First-principles data

* reznitskyite (CaFMgO4V), Ag substitutional on Ca (Ag_Ca), 1 in 4: HSE06 calculated widest gap near the Fermi level 2.803 eV, calculated gap between filled and empty levels 2.237 eV, net spin moment of the cell 1 μB, largest spin moment on one atom 0.533 μB
* monoclinic Cd3CsLiO4 [Cm]: HSE06 calculated widest gap near the Fermi level 2.280 eV, calculated gap between filled and empty levels 2.280 eV
* CaHfSiO5 [C2/c], Ge substituting for Si, 1 in 4: DD-PBE0 calculated widest gap near the Fermi level 7.609 eV, calculated gap between filled and empty levels 7.609 eV
* tetragonal Cd2Se4Sn [I-42m], Br substitutional on Se (Br_Se), 1 in 20: HSE06 calculated widest gap near the Fermi level 0.976 eV, calculated gap between filled and empty levels 0.646 eV, net spin moment of the cell 1 μB, largest spin moment on one atom 0.207 μB
* monoclinic Cd3Mg2S3Te2 [Cm], neutral S monovacancy (V_S) (site 1 of 3), 30-atom cell: HSE06 calculated widest gap near the Fermi level 1.208 eV, calculated gap between filled and empty levels 1.208 eV
* trigonal Cd2MgS2Te [P3m1]: r²SCAN calculated widest gap near the Fermi level 0.614 eV, calculated gap between filled and empty levels 0.614 eV
* monoclinic Cu2HgS3SiTe [Cm], Ga substitutional on Si (Ga_Si), 1 in 4: r2SCAN+D3(BJ) calculated widest gap near the Fermi level 0.586 eV, calculated gap between filled and empty levels 0.000 eV
* monoclinic HfO5W [Cc], Nb substitutional on W (Nb_W), 1 in 4: HSE06 calculated widest gap near the Fermi level 1.920 eV, calculated gap between filled and empty levels 1.868 eV, net spin moment of the cell 1 μB, largest spin moment on one atom 0.677 μB
* Sr2SnO4 [P42/ncm]: vdW-DF2 calculated widest gap near the Fermi level 3.021 eV, calculated gap between filled and empty levels 3.021 eV [measured: Sr2SnO4 (Cmce): optical gap 4.6 eV (roughly, at an unstated temperature, by optical absorption)]
* InLiO6Si2 clinopyroxene, Sn substitutional on In (Sn_In), 1 in 4: HSE06 calculated widest gap near the Fermi level 3.472 eV, calculated gap between filled and empty levels 1.060 eV, net spin moment of the cell 1 μB, largest spin moment on one atom 0.430 μB
* 1T-tin disulfide: GGA-PBEsol calculated widest gap near the Fermi level 1.274 eV, calculated gap between filled and empty levels 1.274 eV [measured: band gap 2.31 eV]
* rhombohedral Br6CaNa2Sn [R3], neutral Na monovacancy (V_Na) (site 1 of 2), 30-atom cell: revPBE0 calculated widest gap near the Fermi level 3.339 eV, calculated gap between filled and empty levels 1.504 eV, net spin moment of the cell 1 μB, largest spin moment on one atom 0.300 μB